Calculated properties

K2SnBr6 (P21/c) | r2SCAN+rVV10 | energy to give off solid Br: 0.88 eV per atom | mass that the first step gives off as Br: 23.6 %
Rb2NaLiTe2 (P-4m2) | HSE06 | theoretical band gap: 2.99 eV
SrCaGe (Pnma) | r2SCAN | bulk modulus: 36 GPa
Cu3MnRu4O12 (Im-3) | r2SCAN | density: 6.93 g/cm³ | energy above competing phases: 108 meV/atom | cohesive energy: 4.77 eV/atom | states at Fermi level: 0.29 per eV per atom
NaBeNbO4 (I-4) | HSE06 | theoretical band gap: 6.31 eV
KNi2CrO6 (P-31m) | PET-OMat, harmonic (on a structure that the potential relaxed and DFT didn't) | lowest optical phonon at Γ (negative if imaginary) by a learned potential: -101 cm⁻¹ | highest phonon at Γ without the LO shift by a learned potential: 599 cm⁻¹ | lowest phonon among the waves that double the cell (negative if imaginary) by a learned potential: -111 cm⁻¹ | most imaginary phonon (negative, or 0 if there is none) by a learned potential: -111 cm⁻¹ | top of the phonon spectrum by a learned potential: 613 cm⁻¹
MnVSe2 (P-3m1) | r2SCAN | magnetic moment: 0.00 μB per atom
ThNi3Pt2 (Cmmm) | r2SCAN | largest atomic moment: 0.54 μB | magnetisation: 0.16 T | size of the spin polarisation at Fermi level: 44 % | lead of parallel spins over the best other order: 16.1 meV per magnetic atom
KGaGeS4 (Ama2) | r2SCAN | density: 2.74 g/cm³ | energy above competing phases: -35 meV/atom | cohesive energy: 3.67 eV/atom
BaFe2O4 (R3) | r2SCAN+U | density: 4.20 g/cm³ | energy above competing phases: 95 meV/atom; vs experiment: BaFe2O4 (hexagonal, P63/mmc): density = 4.78 g/cm³ (298 K, X-ray)
Tl2Cr3F9 (P1) | r2SCAN+U | magnetic moment: 0.00 μB per atom
TiO2(H) | r2SCANh | theoretical band gap: 3.93 eV; vs experiment: TiO2 (phase not stated): band gap = 3.0 eV (298 K)
Li2C6(CO3) (P321) | r2SCAN+rVV10 | formation energy: -0.85 eV per atom
LaCoO3 (P-1) | r2SCAN+U | formation energy: -2.55 eV per atom; vs experiment: LaCoO3 (R-3c): formation enthalpy = -1232 kJ/mol, or -2.554 eV/atom (powder, 298.15 K, acid solution calorimetry)
La2Cd3Pb3 (Pmmm) | r2SCAN | density: 9.18 g/cm³ | cohesive energy: 2.93 eV/atom | states at Fermi level: 0.47 per eV per atom
Fe2CrO3F3 (P-3) | r2SCAN+U | volume: 11.5 Å³ per atom
Cs2C2O5 (P2_1) | r2SCAN | formation energy: -1.75 eV per atom
Bi2TeO6 (Cmce) | r2SCAN | density: 8.82 g/cm³ | energy above competing phases: 8 meV/atom | cohesive energy: 3.91 eV/atom
FeAl2VO6 (R3) | r2SCAN | density: 4.61 g/cm³ | energy above competing phases: 57 meV/atom | cohesive energy: 6.05 eV/atom
Li2Fe3VO8 (Imm2) | r2SCAN+U | magnetic moment: 0.36 μB per atom
Na2AgGdBr6 (C2) | r2SCAN+rVV10 | volume: 29.6 Å³ per atom
L12 TiIr3 (Pm-3m) | PBE | bulk modulus: 297 GPa
Li2SO4 (I-42d) | PBE | magnetic moment: 0.00 μB per atom
Cs2SrCeI6 (C2/m) | r2SCAN+U | density: 4.06 g/cm³ | energy above competing phases: 59 meV/atom | states at Fermi level: 0.84 per eV per atom